compound; space group; system; method; remark; result; measured
BaPd₂Sb₂; P4/mmm, no. 123; -; CHGNet 0.3.0 (machine-learned potential); -; volume per atom 26.4 Å3/atom; -
shandite-type Co₃Sn₂S₂; -; spin polarisation off; PBE; -; volume per atom 15.7 Å3/atom; Co3Sn2S2 (R-3m): volume 15.54 Å³/atom (diffraction)
zirconium(IV) silicate (ZrSiO₄); F4̄3m, no. 216; -; RPBE; without LO-TO splitting; ω_max(Γ) 1018 cm⁻¹; ZrSiO4 (zircon, tetragonal, I41/amd): highest zone-centre phonon 1008 cm⁻¹ (Raman spectroscopy)
tetragonal PbTiO3; P4mm; -; PBEsol0; -; calculated band gap 3.57 eV; -
yttrium monoaluminate (YAlO₃); I4/mcm, no. 140; -; revPBE; -; electron effective mass 0.65 mₑ; -
TaVC₂; P4/mmm, no. 123; with the lattice vectors of TaNbC₂; r2SCAN; -; "elastic modulus C13 102.8 GPa; elastic modulus C33 424.4 GPa; elastic modulus C44 170.3 GPa"; -
Hf₂Ti₂CrN₅; Imm2, no. 44; -; LDA; doubtful; maximum atom-resolved spin moment 2.045 μ_B; -
In₃GaSe₃S; P3m1, no. 156; at 2 gigapascals; PBE+D3(BJ); -; volume per atom 25.7 Å3/atom; -
inverse perovskite Sc₃InN; -; -; revTPSS; doubtful: it includes the strain energy of another functional's geometry; E_form -1.16 eV per atom; -
YCo₄B; P6/mmm, no. 191; magnetic ordering: ferromagnetic; PBE; -; E_form -0.30 eV per atom; -
SrNi₂Ge₂; I4/mmm, no. 139; -; PBE; -; volume per atom 18.2 Å3/atom; -
ordered MoSe₁.₅Te₀.₅; P3m1, no. 156; +2.4% [112̄0] uniaxial strain; PBE+D3(BJ); -; average lateral strain -0.466 %; -
SnHfS2Se2; -; sheet; LDA; doubtful: it includes the strain energy of another functional's geometry; E_form -0.86 eV per atom; -
γ-TiCu; -; at 3 gigapascals; PBEsol; -; "lattice parameter along the a axis 3.056 angstrom; unit-cell edge length c 5.806 angstrom; theoretical density 6.823 g cm⁻³; average distance from each atom to its closest neighbor 2.549 angstrom; d_min(Ti–first shell) 2.589 angstrom; longest Ti–X distance (X = first-shell neighbor) 3.105 angstrom"; "TiCu (θ-TiCu, P4/nmm) at ambient pressure: a = 3.118, c = 5.921 Å; TiCu (amorphous) at ambient pressure: density 6.25 g/cm³"
ZrSSe; P3m1, no. 156; -; PBE+D3(BJ); -; "theoretical density 4.880 g cm⁻³; average distance from each atom to its closest neighbor 2.595 angstrom; lattice parameter along the a axis 3.680 angstrom; unit-cell edge length c 5.868 angstrom; mean bond length between the Zr site and its 6 nearest neighbours 2.618 angstrom"; -
ordered Sn₀.₆₂₅Ge₀.₃₇₅O; Imm2, no. 44; -; rVV10; -; E_form -1.35 eV per atom; -
AlW2; Fmmm; -; LDA (VWN); -; "density of states N(E) averaged over approximately EF ± 0.2 eV 0.542 states/eV per atom; average Fermi velocity 5.607 10⁵ m/s"; -
Ta₄VC₅; R3̄m, no. 166; (0001) plane strained biaxially by +2%; PBE; -; volume per atom 11.1 Å3/atom; -
ordered Ge₀.₉Si₀.₁; I4̄m2, no. 119; [100], [001] shear strain component = +0.75%; GFN1-xTB (tight binding); -; lowest optical phonon frequency at Γ (imaginary shown as negative) 50.05 cm⁻¹; -
scandium orthotantalate (ScTaO₄); Pc, no. 7; at 12 gigapascals; LDA; -; calculated smallest valence-to-conduction band gap at the same k-point 3.506 eV; -
MgCdZn₂O₄; P3m1, no. 156; at 4 gigapascals; MACE-MPA-0+D3(BJ) (machine-learned potential); -; volume per atom 12.7 Å3/atom; -
molybdenum(IV) telluride (MoTe₂); -; two-dimensional structure, +1% in-plane biaxial strain; CHGNet 0.3.0 (machine-learned potential); -; lowest optical phonon frequency at Γ (imaginary shown as negative) 89.41 cm⁻¹; -
Cd₂In₃GaO₈; R3̄m, no. 166; (0001) plane strained biaxially by +1.6%; MACE-MPA-0 (machine-learned potential); -; "E_strained − E_unstrained 5.202 meV per atom; mean in-plane stress σ∥ (positive = tensile) 3.698 GPa"; -
Sr2RuSnO6; I4/m; +1.6% biaxial strain in the (001) plane; PBEsol; -; volume per atom 12.9 Å3/atom; -
Ti₂Si₃C₃Sn₂; R3m, no. 160; -; r2SCAN; -; "density of states N(E) averaged over approximately EF ± 0.2 eV 0.427 states/eV per atom; spin polarization near EF 25.29 %; maximum atom-resolved spin moment 0.474 μ_B"; -
Ca2CdGeO5; Pmm2; +1.5% shear strain between [100] and [001]; LDA; -; "E_strained − E_unstrained 0.080 meV per atom; shearing stress (τ) 0.098 GPa"; -
BaAu4Bi2; R-3m; +2% biaxial strain in the (0001) plane; PBE; -; εzz (z normal to the (0001) plane) -2.072 %; -
cadmium diphosphide (CdP₂); Pna2₁, no. 33; -; r²SCAN+D3(BJ); doubtful: it includes the strain energy of another functional's geometry; E_form -0.18 eV per atom; -
cadmium germanium nitride (CdGeN₂); P3m1, no. 156; -; PBE; -; volume per atom 14.0 Å3/atom; -
NbZr₂O₆; I4/mmm, no. 139; -; SevenNet-l3i5 (machine-learned potential); -; E_form -2.91 eV per atom; -
ordered In₀.₅Ga₀.₅As; P3m1, no. 156; ε_biax = +1.5% in the (112̄0) plane, all other strains zero; PET-MAD-S 1.6 (machine-learned potential); without LO-TO splitting; ω_max(Γ) 232 cm⁻¹; -
PtNi₃Ge₂Si₂; Pm, no. 6; -; PBEsol; -; mean bond length between the Pt site and its 10 nearest neighbours 2.609 angstrom; -